Simulation summary

PBEsol run on PdNiK₄As₄ [C2/m] finished: VRH shear modulus G = 13.07 GPa, Hill Young's modulus EH = 33.03 GPa, ω_max(Γ) of the simulation cell = 325.1 cm-1, K₂NiAs₂–K₂PdAs₂ mixing energy (Cmcm endmembers as reference) = -1.276 meV/atom, Poisson's ratio (Voigt–Reuss–Hill average) = 0.264, polycrystalline longitudinal sound velocity = 3.243 km s⁻¹
r2SCAN run on AsSbCl₃I₃, freestanding sheet finished: lattice parameter a = 7.558 Å, cell parameter along the b axis = 7.559 Å, mean NN distance = 2.493 Å, thickness d from the bottommost to the topmost atom = 3.375 Å, mean Cl NN distance = 2.219 Å
MACE-MPA-0+D3(BJ) (machine-learned potential) run on Ba₃Si₆N₄O₉ [P3], neutral V(O) (site 1 of 3), 44-atom supercell, referenced to the pure elements finished: defect formation energy = 6.24 eV
PBEsol run on ZnCl2 [Pna21] finished: lattice parameter a = 6.367 Å, cell parameter along the b axis = 7.711 Å, lattice parameter c = 6.083 Å, crystallographic density Dx = 3.031 g/cm^3, mean NN distance = 2.263 Å, shortest interatomic contact = 2.262 Å [observed: a = 6.443, b = 7.693, c = 6.125 Å (X-ray diffraction, on the paper's own axes), density 2.98 g/cm³ (δ, calculated from lattice parameters)]
PBE+D3(BJ) run on GaInSSe [R3m] finished: cell volume per atom = 25.2 Å3/atom
LDA run on B1 lead sulfide, (001)-oriented surface, 14.8 Å thick layer (remark: doubtful: it includes the strain energy of another functional's geometry) finished: surface energy = 0.35 J/m^2
LDA run on Ga₄InP₃As₂ [Cm], (010)-oriented surface, 5.9 Å thick layer (remark: doubtful: it includes the strain energy of another functional's geometry) finished: surface energy = 0.89 J/m^2
WC run on Ge₇Si₅ [P3m1], neutral V(Ge) (site 2 of 7), supercell size: 48 atoms (remark: doubtful: the moment doesn't fit the electron count, so bands are partly filled on this k-mesh) finished: total spin moment per cell = 0.665 μ_B, largest single-site spin moment (m_max) = 0.149 μ_B
HSE06@PBE run on Al₃PAs₂ [P3m1] finished: theoretical maximum bandgap in the neighbourhood of the Fermi energy = 2.060 eV, theoretical HOMO-LUMO gap = 2.060 eV
r2SCAN run on Ni₃Mg₄ [C2/m], (001)-oriented surface, 5.3 Å thick layer finished: mean NN distance = 2.434 Å, separation of the film's two opposite outermost atomic planes = 3.400 Å, shortest interatomic contact = 2.237 Å
PBEsol run on Li₂F [P-3m1], (11-20)-oriented surface, 7.2 Å thick layer finished: surface energy = 0.62 J/m^2
PBEsol run on thiospinel Co₂ZnS₄, neutral V(S), supercell size: 28 atoms finished: theoretical maximum bandgap in the neighbourhood of the Fermi energy = 0.231 eV, theoretical HOMO-LUMO gap = 0.231 eV
HSEsol run on ZnScInO₄ [R3m], neutral V(O) (next to 1 Sc and 3 Zn), supercell size: 28 atoms finished: theoretical maximum bandgap in the neighbourhood of the Fermi energy = 1.994 eV, theoretical HOMO-LUMO gap = 1.994 eV
PBE run on NbTaLi₂O₆ [R3], neutral V(Ta), supercell size: 40 atoms (remark: doubtful) finished: total spin moment per cell = 4.999 μ_B
revPBE+D3(BJ) run on Al₂Ga₂In₂SbAs₅ [C2] (remark: doubtful: it includes the strain energy of another functional's geometry) finished: InGaAlSb₃–InGaAlAs₃ mixing energy (Imm2 endmembers as reference) = 13.73 meV/atom
PBE run on Cu2FeSnS4 [Fmm2], Ge substituting for Sn, 1 in 4 finished: theoretical HOMO-LUMO gap = 0.049 eV